Calculated properties

crystal, symmetry, system, observed, theory, result
W2MoS4Se2, Cm, -, -, PBE+D3(BJ), a-axis lattice constant 12.45 Å; cell parameter along the b axis 3.198 Å; c-axis length 9.634 Å
Al6As8GaIn, "Imm2, No. 44", -, -, DFT (PBEsol), ΔEf -0.38 eV/atom
ordered SnSe0.25S0.75, "Pm, No. 6", "sheet, 1-layer", "SnSe0.25S0.75 (alloy, orthorhombic, Pnma): smallest direct gap = 1.2 eV (film, UV-Vis transmission)", DFT (PBEsol), calculated band gap 0.88 eV
cubic Si2Sr, -, "(001) slab, film 4.9 angstroms in thickness", -, r2SCAN meta-GGA, E_surf 0.90 J/m^2